α-beryllium sulphate
functional: r²SCAN
volume: 11.5 Å³ per atom
expt.: volume = 11.59 Å³/atom (diffraction)

hcp Zn (space group P63/mmc)
functional: PET-OMAD-S (machine-learned potential)
volume: 14.2 Å³ per atom
expt.: volume = 15.21 Å³/atom (diffraction)

Cu₃In₂GaO₆ (space group C2/m)
functional: PET-OMAD-S (machine-learned potential)
volume: 12.7 Å³ per atom

Sr₂ZnN₂ (space group I4/mmm)
functional: PBE+D4
volume: 19.2 Å³ per atom
expt.: volume = 19.24 Å³/atom (diffraction)

ordered Nb₀.₅Ta₀.₅W (space group P4/mmm)
functional: PET-OMat-S (machine-learned potential)
volume: 17.1 Å³ per atom

niobium mononitride (space group I4₁md)
functional: PET-OMAD-S (machine-learned potential)
volume: 10.7 Å³ per atom
expt.: NbN (Fm-3m): volume = 10.47 Å³/atom (diffraction)

BaSrTe2 (space group P4/mmm)
functional: DFT-LDA
volume: 37.9 Å³ per atom

hexagonal WC (space group P-6m2), +1% biaxial strain in the (0001) plane
functional: r²SCAN
volume: 10.6 Å³ per atom
expt.: unstrained WC (P-6m2): volume = 10.38 Å³/atom (300 K, diffraction)